monoclinic Ba<sub>4</sub>P<sub>2</sub>FCl (C2/m, no. 12), +1% equibiaxial strain in (010) by HSE06@PBE → calculated electronic band gap 1.77 eV
ZrTaGe2 (Immm, No. 71) by DFT (PBE) → formation energy -0.33 eV/atom
tetragonal calcium molybdenum iron silicide (Ca<sub>2</sub>MoFeSi<sub>2</sub>) (P-4m2, no. 115) by DFT (PBE) → magnetic moment 0.39 μB per atom
Al8GaInP10 (Cm) by GFN1-xTB (tight binding) (remark: without LO-TO splitting) → highest optical phonon frequency at Γ 404 cm⁻¹
monoclinic InSbS<sub>3</sub> (C2/m, no. 12) by PBE+D3(BJ) → calculated density 4.393 g/cm³, mean nearest-neighbour (NN) spacing 2.538 Å, cell parameter a 14.24 Å, b-axis length 3.662 Å, c lattice constant 9.923 Å, ∠(a, c) of the conventional cell 103.5 °
rutile HfO2 (P42/mnm) by MACE-MPA-0 (machine-learned potential) → formation energy -3.71 eV/atom; vs observed: HfO2 (monoclinic, P21/c): formation enthalpy -1145 kJ/mol
rhombohedral Ga<sub>4</sub>NP<sub>2</sub>As (R3m, no. 160) by DFT (PBE) → formation energy -0.22 eV/atom
orthorhombic SnSi<sub>3</sub>C<sub>4</sub> (Amm2, no. 38), [100] axis strained uniaxially by -1.6% by GFN1-xTB (tight binding) → lowest optical phonon frequency at Γ (imaginary shown as negative) 140.8 cm⁻¹
HgZnSTe (R3m) by Stillinger-Weber (force field) → lowest optical phonon frequency at Γ (imaginary shown as negative) 65.98 cm⁻¹
Ag4Br3Cl (Pm-3m) by DFT (PBEsol) (remark: without LO-TO splitting) → highest optical phonon frequency at Γ 146 cm⁻¹
HfTi3Si4 (Pmmm), at 7.5 GPa by rVV10 → DOS near E<sub>F</sub> (about ±0.2 eV) 0.488 states/eV per atom
Ge2Al2O5 (P-3m1) by rev-vdW-DF2 → formation energy -1.96 eV/atom
La2LuAlO6 (C2/m) by DFT (r2SCAN) → electron effective mass 1.06 m₀
HfSnSe<sub>2</sub>Te<sub>2</sub>, nanosheet by DFT (PBE) → electron work function 5.48 eV
trigonal indium gallium nitride (InGaN<sub>2</sub>) (P3m1, no. 156), +2.4% equibiaxial strain in (0001) by HSE06@PBE → calculated electronic band gap 1.23 eV; vs observed: In0.5Ga0.5N (alloy, wurtzite, P63mc): band gap 1.75 eV (film, 295 K, optical absorption)
trigonal GaBPSb (P3m1, no. 156) by DFT-LDA → C<sub>13</sub> 28.67 GPa, C<sub>33</sub> 247.2 GPa, C<sub>44</sub> 50.18 GPa, VRH Poisson's ratio 0.213, Vickers hardness predicted by an empirical model 10.34 GPa, polycrystalline longitudinal elastic wave velocity v<sub>l</sub> 6.010 km/s
trigonal CdGeNAs (P3m1, no. 156), lattice parameters set to CdGeNSb values by PET-OMat-S (machine-learned potential) → lowest optical phonon frequency at Γ (imaginary shown as negative) 68.25 cm⁻¹
tetragonal BST50 (P4/mmm, no. 123), +1.2% equibiaxial strain in (100) by rigid-ion Morse (force field) → strain energy E<sub>s</sub> 2.417 meV per atom, average in-plane stress (tensile positive) 2.557 GPa
LiCl (P63/mmc) by RPBE+D3 → lowest optical phonon frequency at Γ (imaginary shown as negative) 92.10 cm⁻¹, mean high-frequency relative permittivity 2.883, directionally averaged long-wavelength refractive index 1.698, optical birefringence (extraordinary minus ordinary) -0.003; vs observed: LiCl (Fm-3m): electronic permittivity 2.78; LiCl (NaCl type, Fm-3m): refractive index 1.662 (at 589 nm, 291 K)
rhombohedral calcium cadmium iron oxide (CaCdFe<sub>4</sub>O<sub>8</sub>) (R3m, no. 160) by PET-OMat-S (machine-learned potential) (remark: without LO-TO splitting) → highest optical phonon frequency at Γ 642 cm⁻¹
monoclinic hafnium zirconium titanium oxide (HfZr<sub>2</sub>TiO<sub>8</sub>) (Pm, no. 6), -3% equibiaxial strain in (001) by DFT (PBEsol) → cell parameter a 6.160 Å, b-axis length 3.824 Å, c lattice constant 9.816 Å, calculated density 3.856 g/cm³, mean nearest-neighbour (NN) spacing 1.917 Å, minimum first-shell coordination distance d<sub>min</sub> of Ti 1.774 Å
monoclinic GaAl<sub>5</sub>PAs<sub>5</sub> (Cm, no. 8), lattice parameters set to InAl<sub>5</sub>PAs<sub>5</sub> values by DFT (PBEsol) → calculated electronic band gap 1.34 eV
monoclinic Sn<sub>6</sub>Ge<sub>2</sub>SSe<sub>5</sub>Te<sub>2</sub> (Pm, no. 6) by DFT (PBEsol) → formation energy -0.33 eV/atom
rhombohedral PtNi<sub>3</sub>Zn<sub>4</sub> intermetallic (R3, no. 146) by DFT (PBE) → DOS near E<sub>F</sub> (about ±0.2 eV) 0.489 states/eV per atom
orthorhombic carbon (Fmmm, no. 69), [010], [001] shear strain component = +1.5% by rVV10 (remark: without LO-TO splitting) → highest optical phonon frequency at Γ 1543 cm⁻¹; vs observed: C (Fmmm): highest zone-centre phonon 1584 cm⁻¹ (nanostructure, Raman)
tetragonal nickel gallium carbide (Ni<sub>9</sub>Ga<sub>3</sub>C) (P4/mmm, no. 123) by MACE-MPA-0 (machine-learned potential) → volume 11.2 A^3/atom
InGaAlAs3 (Imm2), -1.5% uniaxial strain along [010] by PET-OMat-S (machine-learned potential) → strain energy E<sub>s</sub> 1.611 meV per atom, stress along the uniaxial loading direction (positive for tension) -1.330 GPa
RuNiAl2 (P4mm), +1.5% uniaxial strain along [001] by DFT-LDA → volume 12.3 A^3/atom
In4GaAlP6 (Cm) by DFT (PBEsol) → volume 23.5 A^3/atom
cubic PtAg intermetallic (Pm-3m, no. 221) by TPSS → ⟨v<sub>F</sub>⟩ 3.669 10⁵ m/s, ΔE (vs. P63/mmc phase) 217.4 meV per atom
monoclinic CoPd<sub>2</sub>Ni<sub>3</sub> intermetallic (C2, no. 5) by MACE-MPA-0 (machine-learned potential) → arithmetic mean of the Voigt and Reuss shear moduli 65.61 GPa, Hill-averaged Young's modulus 175.9 GPa, VRH Poisson's ratio 0.340, polycrystalline longitudinal elastic wave velocity v<sub>l</sub> 5.255 km/s, transverse elastic wave velocity in the polycrystal 2.585 km/s, Debye temperature (elastic) 371.1 K
Fe2RuPd (Pmmm) by RPBE → magnetic moment 1.19 μB per atom